Computed values

When SnO2 (tin(IV) oxide) (I-4, tetragonal) is calculated with HSE06@PBE, the theoretical bandgap energy is 3.9 eV. In the lab, SnO2 (rutile, P42/mnm) shows a band gap of 3.5 eV.
When LaPt3Ga2 (P6/mmm, hexagonal) is calculated with DFT-r2SCAN, the lattice constant a is 5.636 angstrom and the unit-cell parameter c is 3.992 angstrom.
When a sheet of ScBiSb2Te6 is calculated with DFT-HSE06 (remark: doubtful: it includes the strain energy of another functional's geometry), the enthalpy of mixing from the two-dimensional end members BiSbTe3 and ScSbTe3 of the same structure type is -6.804 meV/atom.
When a (001)-oriented BaSnGe2 surface (Cmcm, orthorhombic) (thickness t = 10.4 Å) is calculated with DFT-r2SCAN, the surface energy is 0.3 J/m^2.
We ran PBE+D3(BJ) on WMoS2Se2 (Pm, monoclinic) and found that its mean interlayer distance is 6.223 angstrom.
We ran PBE+D3(BJ) on a sheet of β-GaSe (P63/mmc) (3 layers) and found that its orientationally averaged effective hole mass (harmonic average) is 1.797 m₀.
When Ba2SrTi3O9 (Cmmm, orthorhombic) is calculated with HSEsol, the theoretical bandgap energy is 3.2 eV.
We ran revPBE+D3(BJ) on a Ga_{Cd} center in Cd2Al5 (I4/mmm, tetragonal) (1 in every 10 substituted) and found that its mean density of states in a window of roughly ±0.4 eV centred on E_F is 0.377 states/eV per atom.
We ran DFT-PBEsol on a (110)-oriented Sc3InAlN5 surface (I4mm, tetragonal) (thickness t = 8.9 Å) and found that its theoretical bandgap energy is 0.8 eV.
We ran MACE-MPA-0+D3(BJ) (machine-learned potential) on a Si_{Sb} center in Ga4P2AsSb (P3m1, trigonal) (1 in every 4 substituted) and found that its substitution energy E_sub is 0.1 eV.
When a neutral O interstitial in Ga2AlN3 (Imm2) (30-atom cell) is calculated with HSE06@PBE, the theoretical largest gap near E_F is 3.801 eV and the theoretical HOMO-LUMO energy gap ΔE_HL is 3.801 eV. In experiments on Ga2AlN3 (alloy, P63mc), the band gap is 4.09 eV (film, photoluminescence peak).
We ran DFT-PBE on a Bi_{Cd} center in CdNiTi2O6 (R3, rhombohedral) (1 in every 4 substituted) and found that its substitution energy E_sub is 0.7 eV.
We ran MACE-MPA-0 (machine-learned potential) on SiGe7 (P-43m) and found that its polycrystalline shear modulus in the Voigt-Reuss-Hill approximation is 43.22 GPa, its Young's modulus E in the Hill approximation is 108.8 GPa, its mixing energy relative to Si and Ge in the Fd-3m structure is 3.932 meV/atom, its isotropic Poisson ratio (VRH) is 0.259, its estimated Vickers hardness (empirical correlation) is 6.527 GPa and its polycrystalline P-wave velocity is 5.225 km/s.
We ran HSE06@PBE on a (11-20)-oriented InAlSb2 surface (R3m, rhombohedral) (thickness t = 6.8 Å) and found that its theoretical bandgap energy is 0.6 eV.
When SnSi4 (C2, monoclinic) is calculated with GFN1-xTB (tight binding), the maximum zone-centre vibrational frequency of the computational cell is 478.7 1/cm.
We ran vdW-DF-cx on a neutral Li interstitial in zinc-blende AlP (F-43m) (32-atom cell, P-rich) (remark: doubtful: it includes the strain energy of another functional's geometry) and found that its formation energy is 0.6 eV.